{"compound": "trigonal Pt3Pd2Co3", "space_group": "P3m1, #156", "method": "r2SCAN", "calculated bandgap [eV]": 0.00}
{"compound": "monoclinic ZrMgNa2SeS3", "space_group": "C2/m, #12", "system": "C2/m ordering, 44% unlike pairs", "method": "HSE06", "heat of formation [eV atom⁻¹]": -1.54}
{"compound": "tetragonal CdRbCl2Br", "space_group": "P4/mmm, #123", "system": "-1% [001] uniaxial strain", "method": "r2SCAN", "directionally averaged hole effective mass (harmonic mean) [m_0]": 0.551, "E_strain [meV/atom]": 0.610, "uniaxial normal stress (compression negative) [GPa]": -0.537}
{"compound": "orthorhombic Pd3B2", "space_group": "Imma, #74", "method": "PBEsol", "volume per atom [Å³/atom]": 12.0}
{"compound": "tetragonal FeAgS2", "space_group": "I-4, #82", "method": "GW (G0W0 from HSE06)", "calculated bandgap [eV]": 2.30, "expt.": "FeAgS2 (I-42d): band gap 0.88 eV (nanostructure, optical measurements on nanowire ensembles)"}
{"compound": "hexagonal In8Co", "space_group": "P-62m, #189", "method": "PBEsol+SOC", "DOS within ~0.2 eV of EF [states/eV per atom]": 0.444}
{"compound": "cubic Fe2CuSi", "space_group": "Fm-3m, #225", "method": "MACE-MPA-0 (machine-learned potential)", "remark": "without LO-TO splitting", "highest phonon wavenumber at q = 0 (without LO–TO splitting) [1/cm]": 267}
{"compound": "orthorhombic MoSi3C4", "space_group": "Fmm2, #42", "system": "ordered variant in Amm2", "method": "vdW-DF2", "remark": "doubtful: it includes the strain energy of another functional's geometry", "energy per atom referenced to the Pmm2 atomic arrangement [meV/atom]": 81.29}
{"compound": "monoclinic K4CuAgSbBi", "space_group": "Cm, #8", "system": "+1.5% [001] uniaxial strain", "method": "GW (G0W0 from r2SCAN)", "calculated minimum direct band gap [eV]": 1.938}
{"compound": "PbGe7SeTe7", "space_group": "Cm", "system": "-4.5% uniaxial strain along [100]", "method": "PBE0", "calculated bandgap [eV]": 1.26}
{"compound": "trigonal AlNi4Hf2Mg", "space_group": "P-3m1, #164", "system": "(10-10) in-plane biaxial strain of +0.5%", "method": "MACE-MPA-0 (machine-learned potential)", "volume per atom [Å³/atom]": 15.0}
{"compound": "monoclinic AuSi4P2", "space_group": "C2/m, #12", "method": "SevenNet-0 (machine-learned potential)", "volume per atom [Å³/atom]": 17.2}
{"compound": "monoclinic NiCu4Si2S7", "space_group": "C2, #5", "system": "external pressure of 3 GPa", "method": "HSE06", "net magnetic moment μ [μ_B/atom]": 0.14}
{"compound": "Ti6W5Rh", "space_group": "Immm", "method": "HSE06", "DOS within ~0.4 eV of EF [states/eV per atom]": 0.957}
{"compound": "rhombohedral ordered Sn0.25Ge0.75", "space_group": "R3m, #160", "system": "external pressure of 1.5 GPa", "method": "r2SCAN", "relative volume change [%]": -2.307}
{"compound": "tetragonal GaNi5P", "space_group": "P4/mmm, #123", "method": "PBEsol", "incompressibility [GPa]": 212}